DFT results

[PBE+D3(BJ)] ScHS2 (Cmc21), (010) biaxial strain, ε = +1.5%: distance from S to its farthest first-shell neighbor = 2.607 angstrom, lattice strain perpendicular to the (010) planes = -1.933 %
[PET-OMat-S (machine-learned potential)] Fe-Co-Cu compound FeCo2Cu (P4/mmm) (remark: without LO-TO splitting): highest-frequency Γ mode without LO–TO splitting = 273 cm⁻¹
[DFT-PBE] hafnium zirconium titanium nitride HfZrTi2N4 (Pmmm), (010) biaxial strain, ε = +1.6% (remark: doubtful): elastic strain energy = 9.263 meV atom⁻¹
[PET-OMAD-S (machine-learned potential)] cobalt nickel silicide Co3NiSi8 (R-3m): average volume per atom = 13 A^3/atom
[DFT-PBEsol] iron(II) sulphate (FeSO4) (Pnma), +2% uniaxial strain parallel to [001]: average volume per atom = 12 A^3/atom; vs experimental value: unstrained FeSO4 (Pnma): volume = 11.81 Å³/atom (293 K, diffraction)
[DFT-r2SCAN] La2TaNbO8 (C2), -1.5% biaxial strain in the (100) plane: distance from Ta to its farthest first-shell neighbor = 1.943 angstrom, lattice strain perpendicular to the (100) planes = 1.263 %
[DFT-PBE] ordered Mg0.5Zn2.5Sb2 (P-42m), external pressure of 4.5 GPa (remark: doubtful): density of states N(E) averaged over approximately E_F ± 0.2 eV = 0.170 states/eV per atom
[DFT (LDA)] scandium indium nitride Sc6InN7 (Immm), [100], [001] shear strain component = +4.5%: elastic strain energy = 10.26 meV atom⁻¹, shear stress component = 6.579 GPa
[PBE+D3(BJ)] InGa3TeSe3 (P3m1), -1.6% biaxial strain in the (0001) plane: average electron effective mass = 0.10 mₑ
[DFT-PBE] CuSbTe2 (R3m): length of lattice vector a = 4.419 angstrom, length of lattice vector c = 23.12 angstrom, ρ = 5.612 g/cc, average nearest-neighbor distance = 2.709 angstrom, shortest bond length from Cu to its first coordination sphere = 2.575 angstrom, distance from Cu to its farthest first-shell neighbor = 2.674 angstrom
[DFT-PBEsol] wurtzite silver monobromide (remark: without LO-TO splitting): highest-frequency Γ mode without LO–TO splitting = 147 cm⁻¹; vs experimental value: AgBr (Fm-3m): highest zone-centre phonon = 85 cm⁻¹ (25 K, far-infrared reflection)
[rev-vdW-DF2] Ge2BiSb3Se8 (Cm): ρ = 6.092 g/cc, average nearest-neighbor distance = 2.793 angstrom, length of lattice vector a = 26.12 angstrom, unit cell dimension b = 4.044 angstrom, length of lattice vector c = 7.002 angstrom, cell angle beta (conventional cell) = 95.06 °